- intermetallic NaInBi (space group #1): PET-OMAD-S (machine-learned potential) min. optical phonon freq. at Γ (imag. as negative) 40.63 cm^-1
- Ge3Si3Sn4 (space group #44), biaxially strained by -3% in the (001) plane: r²SCAN density of states N(E) averaged over approximately E_F ± 0.2 eV 0.053 states/eV per atom, E_strained − E_unstrained 18.19 meV per atom, average of the two in-plane principal stresses (tension taken as positive) -3.694 GPa
- Cd3S2Te2Zn (space group #160), biaxially strained by -0.5% in the (0001) plane: HSE mean atomic volume 28.5 Å³ per atom
- Mo3S6Se2W (space group #44), at 0.5 GPa: GFN1-xTB (tight binding) (remark: doubtful: it relaxed to a cell whose proportions differ from the given one's by over 8%) hole effective mass (harmonic mean over directions) 1.164 m_e
- magnesium cadmium zinc selenide MgCd3Zn2Se6 (space group #8), biaxially strained by -1% in the (001) plane: AK13 hole effective mass (harmonic mean over directions) 0.591 m_e
- sodium mercury sulfide NaHgS (space group #12), in the NaHgSe lattice: r²SCAN calculated E_gap 2.19 eV
- vanadium selenide VSe2 (space group #164), collinear AFM, moments changing sign from one (10-10) plane to the next: rev-vdW-DF2 (remark: doubtful) magnetization M 0.00 Bohr magnetons per atom
- magnesium nickel gallium oxide Mg2NiGaO6 (space group #146): SevenNet-l3i5 (machine-learned potential) Hill shear modulus 45.43 GPa, Young's modulus (Voigt–Reuss–Hill average) 124.3 GPa, elastic stiffness constant C11 241.9 GPa, elastic stiffness constant C12 141.5 GPa, elastic stiffness constant C13 117.8 GPa, elastic stiffness constant C33 194.2 GPa
- BiBrSe (space group #11), in the BiSeI lattice: r2SCAN+D3(BJ) calculated E_g^dir 2.022 eV [observed: BiBrSe (Pnma): smallest direct gap = 1.54 eV (film, room-temperature photoluminescence peak)]
- AuGa2PSe2 (space group #119): HSE strong-absorption onset (α = 10 μm⁻¹) 1.854 eV, R(589 nm) 29.52 %, index of refraction at 589 nm 3.214, extinction coefficient κ (λ = 589 nm) 0.694, index of refraction at 193 nm 2.317, extinction coefficient κ (λ = 193 nm) 1.923
- titanium nitride Ti4N5 (space group #12), in the Zr4N5 lattice: r²SCAN avg. NN distance r_NN 1.974 Å, average Ti-site bond length (6 nearest neighbors) 2.229 Å
- HfZr4Zn5 (space group P4/mmm), +1.6% uniaxial strain along [100]: HSE density of states N(E) averaged over approximately E_F ± 0.2 eV 0.196 states/eV per atom, E_strained − E_unstrained 0.979 meV per atom, uniaxial stress σ (positive in tension) 1.111 GPa
- yttrium cobalt oxide Y3CoO (space group #127): r²SCAN formation enthalpy -1.21 eV per atom
- chalcopyrite CuGaSe2, +3.6% shear deformation between [110] and [001]: GGA-PBEsol (remark: doubtful: the gap is so narrow that the bands may be crossed or inverted) calculated E_gap 0.07 eV [observed: unstrained CuGaSe2 (chalcopyrite, I-42d): band gap = 1.68 eV]
- lithium lead selenide Li2Pb2Se3 (space group #12), in the Li2Sn2Se3 lattice: GGA-PBEsol bulk elastic modulus 31 GPa
- 1T-PdSe2 (space group P-3m1), +2% uniaxial strain along [1-100], other dimensions held: GGA-PBEsol R(589 nm) 74.17 %, index of refraction at 589 nm 2.236, extinction coefficient κ (λ = 589 nm) 4.914, index of refraction at 193 nm 1.679, extinction coefficient κ (λ = 193 nm) 1.059
- intermetallic Au2Cu (space group #69), I4mm-type ordering: GGA-PBEsol mean atomic volume 15.1 Å³ per atom
- BaFeLaO6Ta (space group #82): WC formation enthalpy -2.73 eV per atom
- C (space group R-3m): r2SCAN+rVV10 mean atomic volume 8.9 Å³ per atom [observed: C (Fd-3m): volume = 5.67 Å³/atom (293 K, diffraction)]
- SrH2F4 (space group Fddd): PET-MAD-S 1.6 (machine-learned potential) min. optical phonon freq. at Γ (imag. as negative) 53.66 cm^-1
- SSe3Zr2, freestanding sheet: rSCAN electron affinity 5.23 eV
- lithium tantalum telluride LiTaTe2 (space group #194): r²SCAN calculated E_gap 0.69 eV
- beryllium zinc sulfide Be2Zn5S7 (space group #160), biaxially strained by +3% in the (0001) plane: r²SCAN mean atomic volume 18.9 Å³ per atom
- calcium oxide CaO2 (space group #139): r²SCAN a 3.268 Å, cell parameter along the c axis 6.735 Å, crystal density 3.327 g/cc, avg. NN distance r_NN 1.806 Å, shortest Ca–X distance (X any atom) 2.429 Å [observed: a = 3.54, c = 5.91 Å (C11), density = 3.23 g/cm³]